{"formula": "Rb3K3Cd6As5P", "sg": "P31m", "xc": "PET-OMat-S (machine-learned potential)", "bulk modulus B_0 [GPa]": 25}
{"formula": "Ti3Pt2NiSi3", "sg": "Imm2", "xc": "PBEsol", "bulk modulus B_0 [GPa]": 176}
{"formula": "MgY2CoC", "sg": "P4/mmm", "xc": "PBEsol", "bulk modulus B_0 [GPa]": 97}
{"formula": "HfRh3Ge2", "sg": "P63/mmc", "xc": "PET-MAD-S 1.6 (machine-learned potential)", "bulk modulus B_0 [GPa]": 181}
{"formula": "Cd3ZnTe4", "sg": "I-42m", "xc": "PET-OMat-S (machine-learned potential)", "bulk modulus B_0 [GPa]": 36}
{"formula": "Sc4P2SeS", "sg": "C2/c", "xc": "PET-OMAD-S (machine-learned potential)", "bulk modulus B_0 [GPa]": 95}
{"formula": "MgZnCdHgTe4", "sg": "I-4", "xc": "r2SCAN", "bulk modulus B_0 [GPa]": 42}
{"formula": "HfTi2MoN4", "sg": "P-3m1", "xc": "PET-OMAD-S (machine-learned potential)", "bulk modulus B_0 [GPa]": 274}
{"formula": "Cd2Si2SbPAs2", "sg": "C2", "xc": "HSE06", "bulk modulus B_0 [GPa]": 67}
{"formula": "CuAu-ordered copper indium disulfide", "sg": "P-4m2", "xc": "PBEsol", "bulk modulus B_0 [GPa]": 77, "experiment": "CuInS2 (I-42d): bulk modulus = 75 GPa"}
{"formula": "Ta5Cu4Ge4", "sg": "I4/m", "xc": "PBEsol", "bulk modulus B_0 [GPa]": 197}
{"formula": "Ca2Au3Zn6", "sg": "P-62m", "xc": "PBEsol", "bulk modulus B_0 [GPa]": 69}
{"formula": "Y2FeGa6", "sg": "Fm-3m", "xc": "PBEsol", "bulk modulus B_0 [GPa]": 95}
{"formula": "RuCo2PtAl4", "sg": "R-3m", "xc": "PBEsol", "bulk modulus B_0 [GPa]": 202}
{"formula": "CaAu3Zn3", "sg": "P63/m", "xc": "PET-OMat-S (machine-learned potential)", "bulk modulus B_0 [GPa]": 65}
{"formula": "Sc6TeS4", "sg": "C2/m", "xc": "PET-OMat-S (machine-learned potential)", "bulk modulus B_0 [GPa]": 79}
{"formula": "Co2Pd2Ni5", "sg": "C2/m", "xc": "r2SCAN", "bulk modulus B_0 [GPa]": 207}
{"formula": "Cs2NaLiSe2", "sg": "P-4m2", "xc": "r2SCAN", "bulk modulus B_0 [GPa]": 21}
{"formula": "LaY2Sc2", "sg": "P4/mbm", "xc": "PBEsol", "bulk modulus B_0 [GPa]": 41}
{"formula": "MgNb2Rh3", "sg": "P4/mmm", "xc": "PET-OMAD-S (machine-learned potential)", "bulk modulus B_0 [GPa]": 168}
{"formula": "Ca2RuAlO6", "sg": "Fm-3m", "xc": "HSE06", "remark": "not the ground state", "bulk modulus B_0 [GPa]": 195}
{"formula": "In5P2AsSb2", "sg": "Imm2", "xc": "PBEsol", "bulk modulus B_0 [GPa]": 53}
{"formula": "InAl2GaAs2Sb2", "sg": "Cm", "xc": "PBEsol", "bulk modulus B_0 [GPa]": 57}
{"formula": "Mn2Fe4CoPd5", "sg": "Pmm2", "xc": "PET-OMat-S (machine-learned potential)", "remark": "not the ground state", "bulk modulus B_0 [GPa]": 121}
{"formula": "ZrIr2Cu", "sg": "P4/mmm", "xc": "PBEsol", "bulk modulus B_0 [GPa]": 242}
{"formula": "Cu6TaVTe8", "sg": "P-4m2", "xc": "MACE-MPA-0 (machine-learned potential)", "bulk modulus B_0 [GPa]": 29}
{"formula": "Ta3NbC4", "sg": "R-3m", "xc": "MACE-MPA-0 (machine-learned potential)", "bulk modulus B_0 [GPa]": 370}
{"formula": "MgPt5Zn4", "sg": "P4/mmm", "xc": "PBEsol", "bulk modulus B_0 [GPa]": 188}
{"formula": "K2Li2ThS4", "sg": "C2/m", "xc": "PBEsol", "bulk modulus B_0 [GPa]": 33}
{"formula": "NbMoW2", "sg": "Imm2", "xc": "PBEsol", "bulk modulus B_0 [GPa]": 276}
{"formula": "Mg5STe2Se2", "sg": "Cm", "xc": "PET-MAD-S 1.6 (machine-learned potential)", "bulk modulus B_0 [GPa]": 44}
{"formula": "LiCdHgGaTe4", "sg": "I-4", "xc": "PBEsol+D3(BJ)", "bulk modulus B_0 [GPa]": 40}